Computed values

Ca2Cl7Li3 [#2] | r²SCAN, of the electrons alone, at long wavelengths | optical birefringence 0.023 | refr. index 1.646
BCsH4O4 [#90], gap: G0W0 | the Bethe-Salpeter equation (on r²SCAN's bands) | S_1 exciton binding energy (BSE) 1.090 eV | energy offset ΔE of the lowest optically bright exciton from the lowest singlet state 521 meV | splitting between the lowest singlet and the first non-dark singlet 0.000 meV | total oscillator strength per unit volume of the lowest-energy bright exciton 1.42 per nm³ | oscillator strength of the first bright exciton along its strongest polarization direction 2.1 per nm³ | singlet–triplet energy gap ΔE_ST 170.7 meV
KNaO6Ta2 [#146] | r2SCAN meta-GGA | ΔE_f -2.90 eV/atom
BiSbTh2 [#123] | r2SCAN meta-GGA | ΔE_f -0.91 eV/atom
AsCa2Ni [#38] | r2SCAN meta-GGA | density ρ 3.86 g/cc | cohesive energy 3.63 eV/atom | Fermi-level density of states 0.587 per eV per atom
NbO6Rb2Ta [#12] | r2SCAN meta-GGA | net magnetic moment μ 0.00 Bohr magnetons per atom
Cd(SCN)2 [C2/m] | r2SCAN meta-GGA | V/N 18.5 Å^3/atom
Lu2(BO3)F3 [R32] | r2SCAN meta-GGA | density ρ 6.68 g/cc | energy relative to the most stable decomposition products 47 meV/atom | cohesive energy 6.65 eV/atom
CuGaTe4Zn2 [#82] | HSE06 hybrid DFT | net magnetic moment μ 0.00 Bohr magnetons per atom
Bi2KPd3Te2 [#164] | r²SCAN+rVV10 | density ρ 8.30 g/cc | energy relative to the most stable decomposition products 14 meV/atom | cohesive energy 3.56 eV/atom | Fermi-level density of states 0.27 per eV per atom
AgO3Ta [#127] | r2SCAN meta-GGA | ΔE_f -2.23 eV/atom
I2Sc2Sn [#166] | GGA-PBEsol | λ_ep⟨(ħω)²⟩ 64 meV² | logarithmic average phonon frequency ω_log 11.7 meV
antifluorite Be2C | r2SCAN meta-GGA | V/N 6.7 Å^3/atom; vs measured: volume 6.77 Å³/atom (diffraction)
BaPb2Cl6 [P-62m] | vdW-DF-cx | net magnetic moment μ 0.00 Bohr magnetons per atom
half-Heusler CuMgSb | r2SCAN meta-GGA | ΔE_f -0.34 eV/atom
CsKP2Sn2 [#194] | rev-vdW-DF2 | V/N 31.1 Å^3/atom
InS [#160] | r²SCAN+rVV10 | net magnetic moment μ 0.00 Bohr magnetons per atom
GdF3 [P63/m], temperature: 1200 | PET-OMat, by classical dynamics at 300 K | linear thermal expansivity at 300 K by molecular dynamics using a universal machine-learned force field 19.4 ×10⁻⁶ K⁻¹
Br6Cs2MnV [#225] | HSE06 hybrid DFT | maximum magnetic moment on an individual atom 4.57 μ_B | net magnetization 0.30 T | energy of the lowest non-ferromagnetic order relative to the ferromagnetic state 5 meV per magnetic atom
Ca2NZn [#63] | r²SCAN+rVV10 | V/N 20.0 Å^3/atom
BaBrHO [#186] | r2SCAN meta-GGA | V/N 23.8 Å^3/atom
HgK2O7P2 [#15] | r2SCAN meta-GGA | calculated E_g 3.09 eV
Ba2Mg3Cd [R-3m] | r2SCAN meta-GGA | V/N 32.9 Å^3/atom
Li4ZnSi2 [R-3m] | derived from a sum over the Fermi surface (r²SCAN on LDA's structure, without spin-orbit coupling) | plasma frequency spread Δω_p (max − min) 3.54 eV
Re3Pd [P63/mmc] | r2SCAN meta-GGA | r2SCAN-calculated λ × mean-squared phonon energy 100 meV² | logarithmic average phonon frequency ω_log 17.7 meV
Ba3F4Na2Po2 [#139] | r²SCAN+rVV10 | density ρ 5.58 g/cc | energy relative to the most stable decomposition products 38 meV/atom | cohesive energy 4.47 eV/atom
HgS4SiSr [#40] | r²SCAN+rVV10 | net magnetic moment μ 0.00 Bohr magnetons per atom
CsCuMgTe2 [#66], element: Cu | r²SCAN+rVV10, harmonic | lowest Γ-point optical phonon frequency (r2SCAN, negative if imaginary) 8 cm⁻¹ | r2SCAN maximum zone-center phonon frequency without the nonanalytic correction 315 cm⁻¹ | DFT (r2SCAN) frequency of the lowest-lying period-doubling lattice mode (imaginary taken as negative) -15 cm⁻¹ | frequency of the leading phonon instability in r²SCAN (negative, 0 if no mode is unstable) -15 cm⁻¹ | r²SCAN maximum phonon frequency ω_max 316 cm⁻¹
CsHgI6Sc [#216] | r²SCAN+rVV10 | ΔE_f -1.00 eV/atom
AcTe2Tl [#160] | r²SCAN+rVV10 | density ρ 7.07 g/cc | energy relative to the most stable decomposition products 58 meV/atom | cohesive energy 4.09 eV/atom
1T-TiTe2 [P-3m1] | r²SCAN+rVV10 | width of the spectral range with hyperbolic behavior 0.00 eV | C* value in CIELAB colour space 3 | L* 66 | colour coordinate a* -1 | colour coordinate b* -3 | minimum principal-axis plasma energy ħω_p,min 1.92 eV
B3K3N3Na [#143], compare: mixture | RPBE | RPBE equilibrium volume 37.84 Å^3/atom | formation energy computed using the RPBE functional -0.652 eV/atom